| crystal | symmetry | case | theory | remark | result | lab value |
|---|---|---|---|---|---|---|
| wurtzite zinc selenide | - | - | HSE06 hybrid DFT | - | calculated band gap 2.30 eV | band gap = 2.8 eV (wurtzite, 300 K, direct) |
| L12 In3Y | - | - | MACE-MPA-0 (machine-learned potential) | - | volume 25.1 Å³ per atom | volume = 24.33 Å³/atom (diffraction) |
| Zr4CaO8 | R-3m | - | DFT (PBEsol) | - | energy of formation -3.15 eV per atom | - |
| Ag4Pd3Pt2Fe3 | P2/m | - | r2SCAN meta-GGA | not the ground state | net moment 0.98 μB per atom | - |
| ordered BaTi0.5Zr0.5O3 | P4/mmm | under an applied pressure of 12 GPa | DFT (PBEsol) | - | volume 12.9 Å³ per atom | - |
| Co2Ta | Fd-3m | (111) in-plane biaxial strain of +1% | DFT (PBEsol) | - | net moment 0.23 μB per atom | - |
| NiAs-type MgTe | P63/mmc | - | PBE+D3(BJ) | - | volume 25.4 Å³ per atom | MgTe (P63mc): volume = 32.42 Å³/atom (diffraction) |
| lithium tantalate (LiTaO3) | C2/c | (100) in-plane biaxial strain of -2% | DFT (PBE) | - | lattice constant a 5.687 Å; lattice constant b 8.695 Å; lattice constant c 9.783 Å; density 6.490 g/cm³; mean distance to the nearest neighbour 1.963 Å; shortest distance from Li to its first shell of neighbours 1.967 Å | unstrained LiTaO3 (trigonal (3m), R3c): density = 7.46 g/cm³ (single crystal) |
| RbCuMnS2 | I-4m2 | -1.5% biaxial strain in the (001) plane | DFT (PBEsol) | - | net moment 1.00 μB per atom | - |
| RuCo3Si4 | R3 | -1.5% biaxial strain in the (0001) plane | DFT (PBE) | - | density of states within about 0.2 eV of the Fermi level 0.530 states/eV per atom; spin polarisation near the Fermi level -42.33 %; largest spin moment on one atom 0.289 μB; energy relative to the unstrained cell 6.266 meV/atom; mean in-plane stress, positive in tension -5.907 GPa | - |
| Ba2YPaO6 | Fm-3m | at 10 GPa | HSE06 hybrid DFT | - | calculated band gap 5.47 eV | - |
| Y2MgTe4 | P-6m2 | - | DFT (PBE) | - | mean electron mass 1.05 electron masses | - |
| ZnTi3 | Pmm2 | - | WC | - | density of states within about 0.2 eV of the Fermi level 1.033 states/eV per atom; mean Fermi velocity 1.513 10⁵ m/s | - |
| Mg4Zn3O7 | R-3m | - | MACE-MPA-0 (machine-learned potential) | - | energy of formation -2.23 eV per atom | - |
| V3AlO6 | R3 | - | DFT (PBE) | - | density 4.650 g/cm³; mean distance to the nearest neighbour 1.938 Å; lattice constant a 4.970 Å; lattice constant c 13.81 Å; mean distance from the V site to its 6 nearest neighbours 2.031 Å | - |
| Sn3Pb4Te7 | C2/m | +3% [100] uniaxial strain | DFT (PBE) | - | lattice constant a 20.63 Å; lattice constant b 4.587 Å; lattice constant c 11.18 Å; density 7.021 g/cm³; mean distance to the nearest neighbour 3.243 Å; shortest distance from Te to its first shell of neighbours 3.217 Å | - |
| ordered HgS0.5Se0.5 | P3m1 | +1% [0001] uniaxial strain | DFT (PBEsol) | - | mean transverse strain -0.319 % | - |
| PbNiS2 | P-3m1 | - | DFT (PBEsol) | - | energy of formation -0.31 eV per atom | - |
| V2NbHfO8 | C2/m | - | MACE-MPA-0 (machine-learned potential) | without LO-TO splitting | top optical phonon 670 cm⁻¹ | - |
| Al2YLaO6 | I-42m | - | GW (G0W0@PBE) | - | calculated band gap 5.27 eV | - |
| SnTiPb2O6 | Pmm2 | - | r2SCAN meta-GGA | - | energy of formation -2.08 eV per atom | - |
| 2H-indium arsenide | - | - | MACE-MPA-0 (machine-learned potential) | - | shear modulus (Hill average) 22.25 GPa; Young's modulus (Hill average) 58.50 GPa; elastic constant C11 82.61 GPa; elastic constant C12 43.92 GPa; elastic constant C13 29.14 GPa; elastic constant C33 104.4 GPa | InAs (F-43m): shear modulus = 28 GPa, Young's modulus = 76 GPa (polycrystal) |
| AgNaCl2 | P4/mmm | (110) in-plane biaxial strain of +0.8% | DFT (PBE) | - | volume 23.0 Å³ per atom | - |
| ordered Hf0.5Zr0.5Se2 | Pc | (010) in-plane biaxial strain of -2% | PET-OMat-S (machine-learned potential) | - | energy relative to the unstrained cell 7.710 meV/atom; mean in-plane stress, positive in tension -2.663 GPa | - |
| BiSbTe3 | - | two-dimensional structure, in-plane ε_xx = ε_yy = +1.5% | DFT-LDA | - | calculated band gap 0.59 eV | - |
| NiFeSSe | Pmm2 | (001) in-plane biaxial strain of -2% | rev-vdW-DF2 | - | lattice constant a 3.601 Å; lattice constant b 3.614 Å; lattice constant c 5.191 Å; density 5.545 g/cm³; mean distance to the nearest neighbour 2.238 Å; shortest distance from Fe to its first shell of neighbours 2.201 Å | - |
| Co4B3 | C2/c | +1% strain along the [100] axis, no transverse cell relaxation | DFT (PBEsol) | - | density of states within about 0.4 eV of the Fermi level 0.938 states/eV per atom; spin polarisation near the Fermi level -20.26 %; largest spin moment on one atom 0.263 μB; energy relative to the unstrained cell 1.293 meV/atom; uniaxial stress, positive in tension 5.074 GPa | - |
| TaSSe | P-6m2 | - | DFT (PBE) | - | density of states within about 0.2 eV of the Fermi level 0.787 states/eV per atom | - |
| Ag5PS4Cl2 | Amm2 | +3% strain along the [001] axis, no transverse cell relaxation | DFT (PBEsol) | - | hole mass (harmonic mean over directions) 1.463 m_e; energy relative to the unstrained cell 3.226 meV/atom; uniaxial stress, positive in tension 1.618 GPa | - |
| Al13Mn4P4 | F-43m | - | DFT (PBE) | - | volume 14.7 Å³ per atom | - |
| CuSbOS | R3m | under an applied pressure of 4 GPa | SevenNet-0 (machine-learned potential) | - | volume 16.7 Å³ per atom | - |
| AlB5N6 | R32 | - | PBE0@PBE | - | calculated band gap 5.91 eV | - |